Formula  Symmetry  System  Method  Remark  Result  experimental value
NaSi3BO8  P-1  -  optB88-vdW  -  elastic constant C33 118 GPa; elastic constant C44 57.2 GPa; elastic constant C66 37.7 GPa  -
Sr2(VO)3(SeO3)5  Pnma, no. 62  -  SCAN  -  lattice constant a 16.695 Å; lattice constant b 10.635 Å; lattice constant c 9.047 Å  a = 16.921, b = 10.644, c = 9.059 Å (293 K, diffraction, on the paper's own axes)
Cs2CdGe3S8  P2_12_12_1, no. 19  using the r2SCAN-rVV10 relaxed structure  G₀W₀@HSE06  -  calculated band gap 4.31 eV  band gap = 3.38 eV (orthorhombic)
CsInCl3  I4/m  -  r2SCAN+D3  -  calculated band gap 2.16 eV  optical gap = 2.9 eV (charge-ordered distorted double perovskite, 300 K, optical absorbance in diamond anvil cell)
anatase (TiO2)  -  -  vdW-DF-cx  -  volume 11.4 Å³ per atom  volume = 11.36 Å³/atom (diffraction)
2H-WSe2  P6_3/mmc, no. 194  -  HSE06, corrected for spin-orbit coupling  -  formation energy -0.61 eV per atom  formation enthalpy = -185.3 kJ/mol (298 K)
alunite (KAl3(SO4)2(OH)6)  -  -  r2SCAN+rVV10  -  lattice constant a 6.972 Å; lattice constant c 16.991 Å  a = 6.96, c = 17.41 Å (alunite)
triclinic RuP4  -  -  B3LYP  -  lattice constant a 4.786 Å; lattice constant b 7.254 Å; lattice constant c 7.632 Å; cell angle α 111.07 degrees; cell angle β 90.37 degrees; cell angle γ 100.50 degrees  a = 4.713 Å (diffraction, on the paper's own axes)
spinel Tm2CdS4  -  -  revPBE+D3  -  formation energy -1.75 eV per atom  -
CuSiO3·H2O dioptase  -  -  r2SCAN+D3  -  calculated band gap 1.85 eV  band gap = 3.8 eV (rhombohedral dioptase, hexahydrate, powder, 300 K, UV-VIS reflectance)
lorandite (TlAsS2)  -  -  rVV10  -  calculated least direct gap 1.43 eV  band gap = 1.8 eV (lorandite)
KCN  Pmmn, no. 59  -  LAK  -  isotropic shear modulus 7.00 GPa; isotropic Young's modulus 18.8 GPa; isotropic Poisson's ratio 0.345  -
hexagonal Pd2Ge  P-62m  -  HSE06+D3  -  volume 14.2 Å³ per atom  -
cubic BaF2  Fm-3m, no. 225  -  PBE0  -  lattice constant a 6.205 Å  a = 6.196 Å (fluorite, 298 K)
orthorhombic PdSe2  Pbca  -  HSE06  the highest of several in any direction  LO phonon at Γ 266 cm⁻¹  -
spinel CdCr2Se4  Fd-3m  -  SCAN  -  lattice constant a 10.781 Å  a = 10.755 Å (spinel)
Tl3AsSe3  R3m, no. 160  -  PBEsol  -  volume 27.8 Å³ per atom  volume = 28.50 Å³/atom (diffraction)
GdPd3  Pm-3m  -  r2SCAN0  -  lattice constant a 4.105 Å  a = 4.08 Å (diffraction)
Li2GeO3  Cmc2_1, no. 36  -  PBEsol  -  calculated least direct gap 3.78 eV  optical gap = 6.0 eV
KSb5S8  Pc, no. 7  -  B3LYP  it relaxed far from the starting structure  calculated band gap 2.89 eV  optical gap = 1.82 eV (crystalline)
YAP (YAlO3)  -  -  SCAN  -  elastic constant C33 395 GPa; elastic constant C44 150 GPa; elastic constant C66 172 GPa  -
Heusler Cu2MnIn  -  -  PBE  -  volume 14.9 Å³ per atom  volume = 15.02 Å³/atom (diffraction)
eulytine-type Bi4Ge3O12  -  -  r2SCAN  -  elastic constant C33 120 GPa; elastic constant C44 44.0 GPa; elastic constant C66 44.0 GPa  C44 = 43.6 GPa (single crystal, 298 K)
OsO2  P42/mnm  -  revPBE  -  spin moment of Os 0.00 μB  -
cubic RbBH4  F-43m, no. 216  -  r2SCANh  -  volume 13.9 Å³ per atom  -
Co2TiGa  Fm-3m  -  r2SCANh  -  formation energy -0.54 eV per atom  formation enthalpy = -217 kJ/mol, or -0.562 eV per atom (give or take 0.027, at 298 K, by direct synthesis calorimetry)
Cs2HfF6 (cesium hafnium fluoride)  P-3m1, no. 164  -  r2SCAN0  -  lattice constant a 6.369 Å; lattice constant c 4.968 Å  a = 6.39, c = 5 Å (diffraction)
CoCr2O4 spinel  -  -  revPBE+D3  D3 may have made this false  formation energy -1.57 eV per atom  formation enthalpy = -1438 kJ/mol, or -2.1296 eV/atom (298 K)
cotunnite-type BaH2  -  -  r2SCAN  -  lattice constant b 4.148 Å  a = 6.792, b = 4.168, c = 7.858 Å (diffraction, on the paper's own axes)
alpha-Na3PS4  -  -  r2SCAN  -  highest phonon at Γ with LO-TO splitting 558 cm⁻¹  -
L12 Mn3Ir  -  -  MACE-MPA-0 (a learned potential that was trained on PBE), at its own relaxed structure and not DFT's  -  formation energy -0.12 eV per atom  -
ZnAl2O4 spinel  Fd-3m  -  MS2  -  bulk modulus 213 GPa  bulk modulus = 201.7 GPa